Simulation summary

AM05 predicts that CdNi4Hf (F-43m) has a DOS within ~0.2 eV of EF of 0.702 states/eV per atom.

N12-SX gives Al2Ga2NAs3 (P-4m2) a strong-absorption onset (α = 10 μm⁻¹) of 2.331 eV, a 589 nm reflectivity of 29.54 %, a refractive index n (λ = 589 nm) of 3.359, an extinction coefficient k at 589 nm of 0.264, a refractive index n (λ = 193 nm) of 2.145 and an extinction coefficient k at 193 nm of 3.006.

r2SCAN predicts that Al2CuNi (Cmme) (on the lattice of IrCuAl2) has a DOS within ~0.2 eV of EF of 0.354 states/eV per atom.

HSE06 predicts that HgSr2AsSb (Cmc2_1) (-0.5% biaxial strain in the (001) plane) has a calculated smallest direct gap of 0.471 eV, a strain energy of 0.109 meV atom⁻¹ and a ⟨σ∥⟩ (tension positive) of -0.450 GPa.

r2SCAN predicts that Nb4Ta3Mo2 (P-3m1) (at 4 GPa) has a relative change in volume ΔV/V0 of -1.885 %.

PET-OMat-S (machine-learned potential) predicts that Zr2Sn2FeCo (P4212) has a lowest zone-center optical phonon frequency (negative if imaginary) of 63.11 1/cm.

r2SCAN gives ZnLaP (P6_3/mmc) a volume per atom of 20.9 Å^3/atom.

PET-OMat-S (machine-learned potential) predicts that WAsBi (I4/mmm) (remark: doubtful: it includes the strain energy of another functional's geometry) has a formation energy from the elements of 0.16 eV/atom.

SevenNet-l3i5 (machine-learned potential) gives tin disulfide (Fd-3m) a longitudinal wave velocity of the polycrystalline aggregate of 3.897 km/s, a transverse elastic wave velocity in the polycrystal of 2.206 km/s and a θD^el of 251.8 K.

HSE06 gives Pt9MnHf2 (P4/mmm) a DOS within ~0.4 eV of EF of 0.373 states/eV per atom, a spin polarization near the Fermi level of -4.83 % and a largest single-site spin moment (m_max) of 4.455 μB.

HSE06 gives BaAgPO4 (P-421m) a formation energy from the elements of -2.23 eV/atom.

HSE06 predicts that Ni5Co3 (I-4m2) has a DOS within ~0.2 eV of EF of 0.224 states/eV per atom, a spin polarization near the Fermi level of -11.67 % and a largest single-site spin moment (m_max) of 2.247 μB.

MACE-MPA-0 (machine-learned potential) predicts that Sn3Pd2 (P-3m1) has a K0 of 74 GPa.

HSE06+D3(BJ) predicts that GeAsSe (Pnna) (+2.25% biaxial strain in the (001) plane) has a calculated smallest direct gap of 2.157 eV.

HSE06+D3(BJ) predicts that C8H4I2O2 (C2/c) (on the lattice of C8H4Br2O2) has a calculated smallest direct gap of 4.420 eV.

LDA gives Bi2TaYO8 (Cmmm) a DOS within ~0.4 eV of EF of 0.226 states/eV per atom.

PBEsol predicts that BaIrPtS6 (P312) has a formation energy from the elements of -0.53 eV/atom.

MACE-MPA-0 (machine-learned potential) predicts that FeCuPb2O3S (P4/nmm) has a volume per atom of 16.0 Å^3/atom.

MACE-MPA-0 (machine-learned potential) predicts that plutonium dodecaboride (Fm-3m) (+2% uniaxial strain along [001]) has a volume per atom of 8.1 Å^3/atom.

LDA predicts that GaIrTiBa (F-43m) (remark: doubtful: it includes the strain energy of another functional's geometry) has a formation energy from the elements of 0.13 eV/atom.

r2SCAN gives cadmium titanate (Pnma) a calculated band gap of 2.62 eV. In experiments on it, the band gap is 2.8 eV (powder, diffuse reflectance).

rMS-RPBEl predicts that SnNiLa (P6_3/mmc) has a volume per atom of 23.8 Å^3/atom.

MS-B86bl gives Bi2SnMg (P4/mmm) a volume per atom of 27.8 Å^3/atom.

PBE predicts that FeNb3Zr2 (P6_3/mmc) has a magnetic moment per atom of 0.00 μB/atom.

r2SCAN predicts that Ba3GeO (Pm-3m) has a formation energy from the elements of -1.49 eV/atom.

HSE06 predicts that In3Sc4N7 (I4/mmm) (+1% biaxial strain in the (001) plane) has a calculated band gap of 1.59 eV.

PBEsol gives MnYCsCl6 (P-31m) a volume per atom of 30.8 Å^3/atom.

PBEsol predicts that Ta3HfBe8 (Fmmm) has a DOS within ~0.4 eV of EF of 0.356 states/eV per atom, a modulus of rigidity (Hill average) of 140.4 GPa, a Young's modulus E in the Hill approximation of 328.4 GPa, a polycrystalline Poisson's ratio ν (Hill average) of 0.169, a longitudinal wave velocity of the polycrystalline aggregate of 6.099 km/s and a transverse elastic wave velocity in the polycrystal of 3.848 km/s.

SCAN gives CdLiLaAs2 (P3m1) a mh* (harmonic average over directions) of 0.251 m_0.

r2SCAN+D4 predicts that C12H6Se6 (C2/c) has a volume per atom of 15.3 Å^3/atom. When it is measured, the volume is 16.01 Å³/atom (295 K, diffraction).

PBEsol+DMFT gives TaNbGe (P4/nmm) a maximum long-time d-shell magnetic moment in the paramagnetic phase of 0.078 μB, a largest instantaneous d-shell moment m_inst of 1.736 μB and a quasiparticle mass enhancement factor m*/mb of 1.078.

MACE-MPA-0 (machine-learned potential) gives Sc3Mn2IrSnGe2 (Amm2) (+4.5% uniaxial strain along [010]) a volume per atom of 18.1 Å^3/atom.